Computed values

| Compound | Space group | Case | Method | Remark | Result | observed |
|---|---|---|---|---|---|---|
| monoclinic NiWO4 | #13 | - | r²SCAN | - | K0 175 GPa | bulk modulus 137 GPa (monoclinic wolframite, powder, high-pressure synchrotron XRD) |
| Zr15MoO32 | P1 | - | r²SCAN | - | ρ 5.83 g/cc; energy relative to the most stable decomposition products 16 meV per atom; cohesive energy per atom 7.41 eV/atom | - |
| chalcopyrite BeSnAs2 | I-42d | (110) surface | r²SCAN | on (110), S nearest to Sn, H to As | dissociation barrier of adsorbed H2S with the functional used in this calculation 0.02 eV; transition-state energy for H2S dissociation with the trial's functional -0.80 eV | - |
| Ca3Al2O6 | I4/mmm | ion: H, by: interstitial, directions: 1 | r²SCAN (on a learned potential's structures, which DFT didn't relax again where its forces were small, with any size correction from that potential's own relaxations) | - | diffusion barrier of interstitial hydrogen along the most favourable path 0.327 eV | - |
| Sr3Sb4 | Fdd2 | - | r²SCAN+rVV10 | - | formation energy -1.01 eV/atom | - |
| Ag2HgGeSe2S2 | C2 | - | r²SCAN+rVV10 | - | ρ 6.15 g/cc; energy relative to the most stable decomposition products 21 meV per atom; cohesive energy per atom 3.09 eV/atom | - |
| GeSb4Te4 | P-3m1 | - | r²SCAN+rVV10 | - | volume 30.8 A^3/atom | - |
| hexagonal Cr47C48Sb | #189 | - | r²SCAN | - | formation energy 0.15 eV/atom | - |
| Si2Te3 | P-31m | (0001) surface | the study of adsorption in HSE06+D4 (starting from r²SCAN+rVV10's structures) | - | ΔE_ads(CO) at the HSE06-D4 level -0.14 eV | - |
| monoclinic HgGeS | #11 | - | r²SCAN | - | shear modulus G 6 GPa; Young modulus 16 GPa | - |
| Zr2PS | R3m | - | r²SCAN | - | K0 130 GPa | - |
| AgHg2BS4 | I-42m | (001) surface | r²SCAN | may be polar | surface energy 1.26 J/m^2 | - |
| tetragonal CuHg2BS4 | #82 | - | r²SCAN | - | net magnetic moment μ 0.00 Bohr magnetons per atom | - |
| trigonal Tl2Se | #164 | - | rev-vdW-DF2 | - | volume 32.7 A^3/atom | - |
| Ba4In6O13 | Iba2 | - | HSE06 | - | calculated direct band gap 1.76 eV; ρ 6.64 g/cc; energy relative to the most stable decomposition products 36 meV per atom | - |
| SrHf4N6 | Cmcm | - | DD-r²SCANH with spin-orbit coupling | - | calculated band gap Eg 1.52 eV | - |